With rigid-ion Morse (force field), we obtain for orthorhombic BST50 (Pmm2, No. 25) (uniaxial strain ∥ [100]: +2.25%) (remark: doubtful) an energy relative to the unstrained cell of 2.680 meV/atom and a uniaxial stress, positive in tension of 3.003 GPa.
With DFT-PBEsol, we obtain for trigonal HfMoS₂Te₂ (P3m1, No. 156) (-1.6% (0001) biaxial strain) a density of states within about 0.2 eV of the Fermi level of 0.439 states/eV per atom.
With DFT-r2SCAN, we obtain for orthorhombic Li₄BaMgSi₂ (Pmm2, No. 25) ((100) biaxial strain, ε_∥ = -3.6%, ε_⊥ = 0) (remark: doubtful) a density of states within about 0.2 eV of the Fermi level of 0.103 states/eV per atom.
Calculations on PbZn4SeTe4 (R3m) with DFT (LDA) yield a volume of 28.7 Å³/atom.
With SCAN, we obtain for HfRh3 (Pm-3m) a volume of 14.7 Å³/atom. In the lab, it shows a volume of 14.96 Å³/atom (diffraction).
With DFT-PBE, we obtain for hexagonal yttrium oxide sulfide (P-3m1, No. 164) a volume of 16.6 Å³/atom.
With MACE-MPA-0+D3(BJ) (machine-learned potential), we obtain for PbYGaO4 (I4mm) a shear modulus (Hill average) of 63.49 GPa, a Young's modulus (Hill average) of 165.1 GPa, an elastic constant C11 of 231.5 GPa, an elastic constant C12 of 92.20 GPa, an elastic constant C13 of 114.4 GPa and an elastic constant C33 of 153.4 GPa.
With WC, we obtain for GaAlBSb3 (C2221) (remark: doubtful: it includes the strain energy of another functional's geometry) a formation energy of 0.11 eV/atom.